Q: What does r²SCAN0 give for a sulfur-on-oxygen substitution (next to 2 In and 1 Sc) in K2ScInO4 (P2/m) (1 in 16)?
A: The calculated widest gap near the Fermi level is 5.272 eV and the calculated gap between filled and empty levels is 5.272 eV.

Task: estimate the PBE0 result for Hg3Zn2Te5 (C2).
Answer: calculated widest gap near the Fermi level 1.301 eV and calculated gap between filled and empty levels 1.301 eV

Task: estimate the HSE06 result for LiNbO3-type MgTiO3 (R3c).
Answer: calculated widest gap near the Fermi level 5.176 eV and calculated gap between filled and empty levels 5.176 eV
In the lab, MgTiO3 (R-3) shows a band gap of 3.7 eV (298 K).

Q: What does HSE06 give for CdZn3S3Se (Pmm2)?
A: The calculated widest gap near the Fermi level is 2.572 eV and the calculated gap between filled and empty levels is 2.572 eV.

Q: What does B1WC give for a neutral hydrogen vacancy defect in Rb2MgFeH6 (P-3m1) (60-atom cell) (remark: doubtful: the run may have ended in a false, metastable or unconverged electronic or spin state)?
A: The calculated widest gap near the Fermi level is 2.293 eV, the calculated gap between filled and empty levels is 2.293 eV and the largest spin moment on one atom is 0.748 μB.

Task: estimate the PBE0 result for a cobalt-on-mercury substitution in cinnabar-type mercuric oxide (1 in 12) (remark: doubtful).
Answer: calculated widest gap near the Fermi level 2.208 eV
When undoped HgO (Pnma) is measured, the band gap is 2.19 eV (photoconductivity).

Task: estimate the r2SCAN result for an antimony-on-tellurium substitution in Rb2NaLiTe2 (P-4m2) (1 in 8).
Answer: calculated widest gap near the Fermi level 1.601 eV and calculated gap between filled and empty levels 0.369 eV

Q: What does PBEsol give for a tin-on-selenium substitution (site 2 of 3) in wurtz-stannite Cu2CdSiSe4 (1 in 16)?
A: The calculated widest gap near the Fermi level is 0.211 eV and the calculated gap between filled and empty levels is 0.211 eV.

Q: What does SCAN+rVV10 give for a bromine-on-tellurium substitution in Pb3S2Te (P-1) (1 in 4)?
A: The calculated widest gap near the Fermi level is 0.583 eV and the calculated gap between filled and empty levels is 0.000 eV.

Task: estimate the HSE06 result for Cu substituting for Ge (4-fold site) in Ge3N4 (I41/amd) (1 in 12).
Answer: calculated widest gap near the Fermi level 2.653 eV and calculated gap between filled and empty levels 0.000 eV

Task: estimate the HSE06 result for CZTSe (I-42m) (remark: doubtful).
Answer: calculated widest gap near the Fermi level 0.714 eV
Experiment gives Cu2ZnSnSe4 (I-4) a band gap of 1.0 eV (direct).

Q: What does GW (G₀W₀@r²SCAN) give for CsGaS3 (P2_1/c)?
A: The calculated widest gap near the Fermi level is 4.500 eV and the calculated gap between filled and empty levels is 4.500 eV.
When it is measured, the band gap is 2.78 eV (powder, optical absorption edge).

Task: estimate the HSE06+D3(BJ) result for an iodine-on-tellurium substitution (site 1 of 3) in In8Te3Se4S (Pm) (1 in 6).
Answer: calculated widest gap near the Fermi level 0.705 eV and calculated gap between filled and empty levels 0.000 eV

Q: What does LAK give for barium pentatitanate (P2_1/c)?
A: The calculated widest gap near the Fermi level is 3.287 eV and the calculated gap between filled and empty levels is 3.287 eV.

Q: What does HSE06 give for a bromine-on-sulfur substitution (site 5 of 5) in Cd4Zn4S5Te3 (P3m1) (1 in 15)?
A: The calculated widest gap near the Fermi level is 0.268 eV and the calculated gap between filled and empty levels is 0.000 eV.

Q: What does r²SCAN+rVV10 give for a neutral thallium vacancy defect (5-fold site) in Tl4ZrTe4 (C2/m) (27-atom cell)?
A: The calculated widest gap near the Fermi level is 0.653 eV and the calculated gap between filled and empty levels is 0.000 eV.

Q: What does LDA give for γ-cesium lead chloride?
A: The calculated widest gap near the Fermi level is 1.867 eV and the calculated gap between filled and empty levels is 1.867 eV.

Q: What does HSE06 give for As substituting for Cu in CuBS2 (I-42d) (1 in 10)?
A: The calculated widest gap near the Fermi level is 1.637 eV and the calculated gap between filled and empty levels is 1.637 eV.
As measured, undoped CuBS2 (I-42d) has a band gap of 3.61 eV (powder, UV-Vis diffuse reflectance).

Task: estimate the HSEsol result for a niobium-on-silicon substitution in magnesium metasilicate post-perovskite (Cmcm) (1 in 12).
Answer: calculated widest gap near the Fermi level 2.742 eV, calculated gap between filled and empty levels 2.331 eV, net spin moment of the cell 1 μB and largest spin moment on one atom 0.500 μB
As measured, undoped MgSiO3 (enstatite, Pbca) has a band gap of 8.8 eV (300 K, normal-incidence specular reflectance).

Task: estimate the HSEsol result for LiSr3TaO6 (R-3c).
Answer: calculated widest gap near the Fermi level 5.309 eV and calculated gap between filled and empty levels 5.309 eV

Task: estimate the r²SCANh result for a neutral barium vacancy defect in Li3Ba2NbN4 (C2/c) (60-atom cell).
Answer: calculated widest gap near the Fermi level 2.643 eV, net spin moment of the cell 2 μB and largest spin moment on one atom 0.522 μB

Task: estimate the HSE06 result for a neutral native zinc interstitial in CdZn7S6Te2 (P3m1) (48-atom cell).
Answer: calculated widest gap near the Fermi level 0.901 eV and calculated gap between filled and empty levels 0.901 eV

Q: What does r2SCAN give for a neutral As-on-P antisite (next to 4 Al) in InAl7P2As6 (Pm) (32-atom cell)?
A: The calculated widest gap near the Fermi level is 1.753 eV and the calculated gap between filled and empty levels is 1.753 eV.

Task: estimate the HSE06 result for Ge4SeTe3 (Pm).
Answer: calculated widest gap near the Fermi level 0.657 eV and calculated gap between filled and empty levels 0.657 eV